DFT results

[r²SCAN] cubic IrO2 (Pa-3): volume = 9.7 Å³ per atom [experimental value: IrO2 (P42/mnm): volume = 10.68 Å³/atom (diffraction)]
[r²SCAN+rVV10] NaCl-type HoTe: ρ = 8.65 g cm⁻³, electronic density of states at the Fermi level N(E_F) = 0.526 per eV per atom
[r²SCAN+rVV10] orthorhombic Tm2InTe (Cmcm), neutral tellurium vacancy (V_Te) (remark: 4f moments left out): change in net magnetic moment per vacancy = 0.00 μ_B
[r²SCAN] TaNbO4 (P21): theoretical direct gap E_g^dir = 0.53 eV
[an optimally tuned hybrid (PBE-based)] orthorhombic ordered Ga0.5Al0.5N (Pna21): tuned short-range exact-exchange admixture = 26.5 %, mean-square spread of the Wannier orbital chosen for optimal tuning = 1.37 Å²
[GGA-PBEsol] MoC (Immm): enthalpy of formation = -0.08 eV atom⁻¹ [experimental value: MoC (phase not stated): formation enthalpy = -2 kcal/mol (298 K)]
[G0W0 from r²SCAN (with r²SCAN's spin-orbit coupling added)] rhombohedral Li2Ca2MgSn2Te6 (R-3m): theoretical smallest direct gap from G0W0 with spin-orbit coupling = 1.55 eV, theoretical G₀W₀+SOC gap difference E_g(direct) − E_g(fundamental) = 0.08 eV
[r²SCAN] rhombohedral Ba4PoO6 (R-3c): bulk modulus B_0 = 77 GPa
[HSE] tetragonal KBa4GeSe4 (P-42m): theoretical energy gap = 0.60 eV
[r²SCAN+rVV10] triclinic CsSe4S5 (P1): ρ = 3.41 g cm⁻³, E_coh per atom = 2.94 eV atom⁻¹
[r²SCAN+rVV10] NiGaF7 (P21/c): theoretical direct gap E_g^dir = 0.37 eV
[HSE] rhombohedral ordered NaBa1.5Sr1.5CaB3N6 (R-3m): theoretical direct gap E_g^dir = 3.16 eV, theoretical electronic band gap E_g with SOC included = 3.13 eV, ρ = 3.93 g cm⁻³, energy relative to competing phases = 10 meV atom⁻¹
[r²SCAN] Sc3Ni (Pnma), (010) surface, no spin: surface formation energy = 1.40 J/m2
[r²SCAN+U] orthorhombic MnGeO4 (Cmmm): largest local moment = 2.57 μ_B, μ_0M_s = 0.00 T, energy of the lowest non-ferromagnetic order relative to the ferromagnetic state = -7 meV per magnetic atom
[HSE] cochromite (CoCr2O4): largest local moment = 2.50 μ_B, μ_0M_s = 0.48 T, energy of the lowest non-ferromagnetic order relative to the ferromagnetic state = -49 meV per magnetic atom [experimental value: saturation moment per atom = 0.0257 μB (spinel, 4 K)]
[r²SCAN] Ga(NH2)F2 (Cc): shear modulus = 23 GPa, elastic modulus = 59 GPa
[optB88-vdW] hexagonal TaS2 (P-6c2): enthalpy of formation = -1.13 eV atom⁻¹ [experimental value: TaS2 (phase not stated): formation enthalpy = -84.6 kcal/mol, or -1.22 eV/atom (298 K)]
[r²SCAN+rVV10] trigonal AgI (P-3m1), (01-12) facet: surface formation energy = 0.22 J/m2
[HSE] Sr4GeTe2 (Pbam): theoretical direct gap E_g^dir = 1.06 eV, theoretical electronic band gap E_g with SOC included = 1.06 eV
[r²SCAN+rVV10] MgHg3Se4 (P-43m): shear modulus = 13 GPa, elastic modulus = 37 GPa
[r²SCAN] tetragonal TiSiS (P4/nmm): ρ = 4.02 g cm⁻³, energy relative to competing phases = 40 meV atom⁻¹, E_coh per atom = 5.16 eV atom⁻¹, electronic density of states at the Fermi level N(E_F) = 0.22 per eV per atom
[r²SCAN+U+rVV10] triclinic CuSO4 (P-1): bulk modulus B_0 = 41 GPa
[r²SCAN+U] monoclinic TiV9O10 (C2/c): enthalpy of formation = -2.15 eV atom⁻¹
[r²SCAN+rVV10] triclinic TiGeF6 (P1): energy gain upon hole self-trapping = 1.55 eV, self-trapped hole (STH) level above E_v = 3.25 eV